Hf₂Zr₂N₃ (hafnium zirconium nitride) [R3m], ε_biax = +0.8% in the (0001) plane by PET-OMat-S (machine-learned potential) => E_strain 2.308 meV atom⁻¹, mean in-plane stress σ∥ (positive = tensile) 3.308 GPa
ordered Sc₀.₅In₀.₂₅Al₀.₂₅N [P2/m], under uniaxial strain of +2.25% in the [001] direction, other dimensions fixed by MACE-MPA-0 (machine-learned potential) => E_strain 6.879 meV atom⁻¹, uniaxial stress σ (positive in tension) 8.688 GPa
HfSi₅N₈ [I-4] by PBE => computed direct gap Eg,dir 3.358 eV
PbGe₃ (lead germanide) [C2/m] by PBEsol => D_calc 6.542 g/cm^3, average nearest-neighbor distance 2.531 angstrom, a 14.10 angstrom, b-axis lattice constant 4.226 angstrom, cell parameter along the c axis 7.341 angstrom, lattice parameter β (conventional cell) 99.43 degrees
intermetallic TiMo₃ [Pm-3n] by MACE-MPA-0 (machine-learned potential) => volume per atom 15.9 Å^3/atom
Sr2NbTiO6 [P4/mmm], at 4 GPa by MACE-MPA-0 (machine-learned potential) => volume per atom 12.7 Å^3/atom
NbZrO4 [P-4m2] by WC => computed band-gap energy 0.00 eV
ordered AlAs₀.₅Sb₀.₅ [F-43m] by PBE => orientationally averaged effective hole mass (harmonic average) 0.192 m_0
2H-WS₂ by LDA => computed direct gap Eg,dir 1.778 eV; vs lab value: smallest direct gap 1.97 eV (roughly, as the A exciton's energy, at an unstated temperature, by spectroscopic ellipsometry, on exfoliated multilayer flakes)
BaAg₂SnSe₄ (barium silver tin selenide) [I222], uniaxial strain ∥ [001]: +3% by PBE0 => computed band-gap energy 1.43 eV; vs lab value: unstrained BaAg2SnSe4 (orthorhombic, I222): band gap 1.42 eV
Li₄NbO₄ (lithium niobium oxide) [I4/m], ε_biax = +0.5% in the (001) plane by PBEsol => E_strain 0.201 meV atom⁻¹, mean in-plane stress σ∥ (positive = tensile) 0.701 GPa
Ga₃PAsSb [P3m1] by PET-OMAD-S (machine-learned potential) => volume per atom 23.6 Å^3/atom